Calculated properties

BEEF-vdW predicts that the tetragonal ordered PbSe0.8Te0.2 (0 0 1) surface (I4/mmm) (15.4 Å thick film) has an ionisation energy of 4.54 eV.
r²SCAN gives tetragonal ZrTiNbN3 (zirconium titanium niobium nitride) (I4mm) a density of states within about 0.2 eV of the Fermi energy of 0.398 states/eV per atom.
r²SCAN gives a rhenium-on-gallium substitution in wurtzite GaP (5.56% Re-doped) a calculated largest eigenvalue gap in the neighborhood of the Fermi level of 0.447 eV and a calculated HOMO-LUMO gap of 0.447 eV. Measurements on GaP (P63mc) find a band gap of 2.19 eV (nanostructure, film, 10 K, photoluminescence excitation).
rVV10 predicts that Ba2As5P (Cm) has a calculated bandgap of 0.36 eV.
GGA-PBEsol predicts that a neutral missing selenium atom (next to 2 Ti and 1 Zr) in a sheet of ordered Zr0.25Ti0.75Se2 (36-atom supercell) (remark: doubtful: the moment doesn't fit the electron count, so bands are partly filled on this k-mesh) has a net magnetic moment of the simulation cell (spin only) of 0.503 μB and a largest on-site spin moment of 0.098 μB.
HSE gives the tetragonal V-Sn compound V2Sn (1 0 0) surface (I4/mmm) (4.8 Å thick film) (remark: doubtful: it includes the strain energy of another functional's geometry) a surface energy γ of 2.02 J/m².
GAM predicts that a neutral missing gallium atom (site 1 of 3) in orthorhombic Sc-Pd-Ga compound Sc4PdGa3 (Pmm2) (32-site supercell, all Δμ = 0 relative to the elemental phases) (remark: doubtful: it includes the strain energy of another functional's geometry) has an energy of formation of 1.87 eV.
EV93 gives orthorhombic PdNi2B (palladium nickel boride) (Cmcm) a density of states within about 0.2 eV of the Fermi energy of 0.637 states/eV per atom.
MS-PBEl gives Pt substituting for Co in FeCoAl2 (P4/mmm) (1 in 8) (remark: doubtful: it includes the strain energy of another functional's geometry) a ΔE_sub of -1.33 eV.
PET-OMAD-S (machine-learned potential) gives an iodine-on-tellurium substitution in 1T-SiTe2 (1 of 36 replaced) (remark: doubtful: it includes the strain energy of another functional's geometry) a ΔE_sub of -0.54 eV.
LDA gives Sn substituting for Al in Ag2GaAlSe4 (I-4) (1 in 4) (remark: doubtful: it includes the strain energy of another functional's geometry) a ΔE_sub of 1.98 eV.
PET-OMAD-S (machine-learned potential) predicts that tetragonal Li2CdSiTe4 (I-42m) has an E_f of -0.48 eV atom⁻¹.